Computed values

Within r²SCAN, Co6CdHg2Si3 [Cmmm, No. 65] (remark: doubtful: a missing or small moment may come from starting with too little spin, or none) is found to have a density of states within about 0.4 eV of the Fermi level of 0.601 states/eV per atom.
Ta3Co4Ge4 [Immm, No. 71] (on the lattice of Zr3Co4Ge4) was studied in r²SCAN, where its density of states within about 0.4 eV of the Fermi level equals 0.605 states/eV per atom.
Y8FeSb3Te4 [R-3m, No. 166] was studied in GAM, where its density of states within about 0.4 eV of the Fermi level equals 0.552 states/eV per atom.
W2Ru2Cu3Ni [Cm, No. 8] was studied in r²SCAN-L, where its density of states within about 0.4 eV of the Fermi level equals 0.741 states/eV per atom.
CO2 [Fm-3m] was studied in r²SCAN+rVV10, where its density of states within about 0.4 eV of the Fermi level equals 0.625 states/eV per atom and its energy relative to the R-3c structure equals 3812 meV/atom.
Within GGA-PBEsol, CoCu6Al7 [P2/m, No. 10] (+0.75% biaxial strain in the (001) plane) (remark: doubtful: the k-mesh, or the interpolation on it, may be too coarse) is found to have a density of states within about 0.4 eV of the Fermi level of 0.262 states/eV per atom.
Within GGA-PBEsol, Sr2CaMgCu4As4 [C2/m, No. 12] (on the lattice of Sr2CaMgCu4P4) is found to have a density of states within about 0.4 eV of the Fermi level of 0.155 states/eV per atom.
Within LDA, iron(III) oxyfluoride (FeOF) [P41212, No. 92] (remark: not the ground state) is found to have a density of states within about 0.4 eV of the Fermi level of 0.843 states/eV per atom, a spin polarisation near the Fermi level of -49.51 % and a largest spin moment on one atom of 3.965 μB. In the lab, FeOF (tetragonal, P42/mnm) shows an ordered moment of 4.8 μB (for Fe, neutron diffraction).
Within r²SCAN, IrPtNi4Al6 [I4mm, No. 107] is found to have a density of states within about 0.4 eV of the Fermi level of 0.413 states/eV per atom, a shear modulus (Hill average) of 66.63 GPa, a Young's modulus (Hill average) of 179.1 GPa, an elastic constant C11 of 326.7 GPa, an elastic constant C12 of 78.17 GPa and an elastic constant C13 of 167.1 GPa.
Ni7AuIn4 [P-6m2] was studied in GGA-PBEsol, where its density of states within about 0.4 eV of the Fermi level equals 0.737 states/eV per atom.
Within BEEF-vdW, Ti5TaPt6 [Cmmm, No. 65] is found to have a density of states within about 0.4 eV of the Fermi level of 0.942 states/eV per atom.
Within optPBE-vdW, Ti9Mn3CN2 [P-3m1, No. 164] is found to have a density of states within about 0.4 eV of the Fermi level of 0.975 states/eV per atom, a spin polarisation near the Fermi level of -12.35 % and a largest spin moment on one atom of 3.016 μB.
Within LDA, ZrMn2Zn3 [P4/mmm, No. 123] is found to have a density of states within about 0.4 eV of the Fermi level of 0.720 states/eV per atom and a largest spin moment on one atom of 3.189 μB.
TaW2Mo5 [P42/mmc] was studied in HSE06, where its density of states within about 0.4 eV of the Fermi level equals 0.374 states/eV per atom.
Within SOGGA, ZnV2O4 [I41/amd, No. 141] is found to have a density of states within about 0.4 eV of the Fermi level of 0.620 states/eV per atom and a largest spin moment on one atom of 1.534 μB. In experiments on ZnV2O4 (I41/amd), the ordered moment is 0.65 μB (for V, 1.8 K, neutron powder diffraction).
Within GGA-PBEsol, InAl3As4 [P2/c] is found to have a density of states within about 0.4 eV of the Fermi level of 0.427 states/eV per atom and an energy relative to the I4/mmm order of -18.72 meV/atom.